Simulation summary

Ca2Fe2SiO7 (P21, no. 4); PBE+U; lattice constant a: 5.199 Å; cell parameter along the b axis: 8.001 Å; lattice constant c: 7.944 Å; cell angle beta (conventional cell): 90.50 deg
RbSrLaTeO6 (F-43m, no. 216), at 4.5 GPa; PBE; lattice constant a: 8.519 Å; ρ: 5.754 g cm⁻³; mean distance to the closest neighbouring atom: 2.193 Å; distance from strontium to the closest atom in its first coordination shell: 3.018 Å; d_max from Sr to its first coordination shell: 3.018 Å; volumetric change: -3.563 %
CuIn3As2Se2 (P-4m2, no. 115), +1.5% uniaxial strain along [110]; PBEsol; lattice constant a: 4.243 Å; lattice constant c: 11.63 Å; ρ: 5.678 g cm⁻³; mean distance to the closest neighbouring atom: 2.544 Å; distance from selenium to the closest atom in its first coordination shell: 2.420 Å; d_max from Se to its first coordination shell: 2.641 Å
GaBP2 (P3m1, no. 156), -0.8% biaxial strain in the (0001) plane; PBEsol; lattice constant a: 3.460 Å; lattice constant c: 5.920 Å; ρ: 3.855 g cm⁻³; mean distance to the closest neighbouring atom: 2.068 Å; distance from phosphorus to the closest atom in its first coordination shell: 1.973 Å; d_max from P to its first coordination shell: 2.330 Å
Sc3InAl2N6 (C2, no. 5), -2% uniaxial strain along [001]; r²SCAN; lattice constant a: 5.383 Å; cell parameter along the b axis: 9.335 Å; lattice constant c: 5.298 Å; ρ: 5.109 g cm⁻³; mean distance to the closest neighbouring atom: 2.112 Å; distance from aluminum to the closest atom in its first coordination shell: 2.041 Å
In2Ga3AlAs6 (P3m1, no. 156); PBEsol; lattice constant a: 4.106 Å; lattice constant c: 20.18 Å; ρ: 5.159 g cm⁻³; mean distance to the closest neighbouring atom: 2.480 Å; distance from arsenic to the closest atom in its first coordination shell: 2.444 Å; d_max from As to its first coordination shell: 2.628 Å
GaP (R-3m, no. 166), -1.6% biaxial strain in the (10-10) plane; PBE; lattice constant a: 3.891 Å; lattice constant c: 18.99 Å; ρ: 4.080 g cm⁻³; mean distance to the closest neighbouring atom: 2.290 Å; distance from gallium to the closest atom in its first coordination shell: 2.381 Å; d_max from Ga to its first coordination shell: 2.450 Å; vs observed: unstrained GaP (zincblende, F-43m): density = 4.13 g/cm³ (300 K)
hexagonal diamond (C), +0.8% biaxial strain in the (0001) plane; PBE; lattice constant a: 2.533 Å; lattice constant c: 4.181 Å; ρ: 3.434 g cm⁻³; mean distance to the closest neighbouring atom: 1.554 Å; distance from carbon to the closest atom in its first coordination shell: 1.554 Å; d_max from C to its first coordination shell: 1.567 Å; vs observed: unstrained C (P63/mmc): a = 2.52, c = 4.12 Å (diffraction); unstrained C (hex, P63/mmc): density = 2.26 g/cm³